First-principles data

With PBEsol, we obtain for tetragonal Y-Cu-Al compound Y2CuAl (space group P4/mmm) (remark: without LO-TO splitting) a highest optical phonon frequency at Γ of 250 cm⁻¹.
Calculations on V3Cr3Ge2 (space group R32) with MACE-MPA-0 (machine-learned potential) (remark: without LO-TO splitting) yield a highest optical phonon frequency at Γ of 277 cm⁻¹.
With PET-MAD-S 1.6 (machine-learned potential), we obtain for rhombohedral Ca4ZnTe5 (calcium zinc telluride) (space group R-3m) (remark: without LO-TO splitting) a highest optical phonon frequency at Γ of 234 cm⁻¹.
Calculations on monoclinic Ta-Nb-Ru-Co compound TaNb2Ru8Co (space group Cm) with MACE-MPA-0 (machine-learned potential) (remark: without LO-TO splitting) yield a highest optical phonon frequency at Γ of 201 cm⁻¹.
Calculations on tetragonal Pd2Ni2GeTa (space group P4mm) with PET-OMat-S (machine-learned potential) (remark: without LO-TO splitting) yield a highest optical phonon frequency at Γ of 300 cm⁻¹.
With r2SCAN, we obtain for Cs2BaCd2Se4 (space group C2/m) (remark: without LO-TO splitting) a highest optical phonon frequency at Γ of 195 cm⁻¹.
With PET-OMat-S (machine-learned potential), we obtain for monoclinic Cd2V3O8 (cadmium vanadium oxide) (space group C2/m) (remark: without LO-TO splitting) a highest optical phonon frequency at Γ of 676 cm⁻¹.
With PET-OMat-S (machine-learned potential), we obtain for tetragonal Ca2Ni4AgAs3 (calcium nickel silver arsenide) (space group P-4m2) (remark: without LO-TO splitting) a highest optical phonon frequency at Γ of 264 cm⁻¹.
With r2SCAN, we obtain for rhombohedral HgPbSeTe (space group R3m) (remark: without LO-TO splitting) a highest optical phonon frequency at Γ of 143 cm⁻¹.
With PET-OMat-S (machine-learned potential), we obtain for Ti2IrPtCu2Al2 (space group P-4m2) (remark: without LO-TO splitting) a highest optical phonon frequency at Γ of 329 cm⁻¹.
Calculations on monoclinic La3CuO6 (lanthanum copper oxide) (space group P2/m) with SevenNet-0+D3(BJ) (machine-learned potential) (remark: without LO-TO splitting) yield a highest optical phonon frequency at Γ of 544 cm⁻¹.
Calculations on orthorhombic Nb2C3 (niobium carbide) (space group Cmcm) with PET-MAD-S 1.6 (machine-learned potential) (remark: without LO-TO splitting) yield a highest optical phonon frequency at Γ of 1316 cm⁻¹.
Calculations on trigonal Ta2MoSiC4 (space group P3m1) with MACE-MPA-0 (machine-learned potential) (remark: without LO-TO splitting) yield a highest optical phonon frequency at Γ of 584 cm⁻¹.
Calculations on Ag2CaCl4 (space group C2/m) with PBEsol (remark: without LO-TO splitting) yield a highest optical phonon frequency at Γ of 242 cm⁻¹.
With PET-OMAD-S+D3(BJ) (machine-learned potential), we obtain for C4H11NO2Te (space group Pmn21) (at 6 GPa) (remark: without LO-TO splitting) a highest optical phonon frequency at Γ of 3190 cm⁻¹.
With PBEsol, we obtain for tetragonal Mg-Ir-Li compound MgIrLi2 (space group P4/mmm) (remark: without LO-TO splitting) a highest optical phonon frequency at Γ of 452 cm⁻¹.
Calculations on trigonal Nb-Co-Ni-Ti compound Nb2Co8NiTi (space group P3m1) with SevenNet-0 (machine-learned potential) (remark: without LO-TO splitting) yield a highest optical phonon frequency at Γ of 348 cm⁻¹.
Calculations on tetragonal Lu2Fe2O3Se2 (space group I4/mmm) with MACE-MPA-0 (machine-learned potential) (remark: without LO-TO splitting) yield a highest optical phonon frequency at Γ of 506 cm⁻¹.
Calculations on trigonal SnO2 (tin oxide) (space group P-3m1) with r2SCAN+D3(BJ) (remark: without LO-TO splitting) yield a highest optical phonon frequency at Γ of 519 cm⁻¹. As measured, SnO2 (rutile, P42/mnm) has a highest zone-centre phonon of 779.2 cm⁻¹ (powder, Raman).
Calculations on cubic Ti7InN2 (titanium indium nitride) (space group Fm-3m) with MACE-MPA-0 (machine-learned potential) (remark: without LO-TO splitting) yield a highest optical phonon frequency at Γ of 487 cm⁻¹.
Calculations on orthorhombic ordered Ta0.5Nb0.5As (space group Imm2) (+1.2% (001) biaxial strain) with PBEsol (remark: without LO-TO splitting) yield a highest optical phonon frequency at Γ of 268 cm⁻¹.
Calculations on tetragonal Cr-Ni-Pt compound Cr2NiPt5 (space group I4/mmm) with PET-OMat-S (machine-learned potential) (remark: without LO-TO splitting) yield a highest optical phonon frequency at Γ of 223 cm⁻¹.
With optB88-vdW, we obtain for tetragonal TlAuSe (thallium gold selenide) (space group P4/nmm) (remark: doubtful: it relaxed to a cell whose proportions differ from the given one's by over 8%; without LO-TO splitting) a highest optical phonon frequency at Γ of 130 cm⁻¹.
Calculations on tetragonal ordered PdCoSi0.75Ge0.25 (space group I4mm) with PET-OMat-S (machine-learned potential) (remark: without LO-TO splitting) yield a highest optical phonon frequency at Γ of 411 cm⁻¹.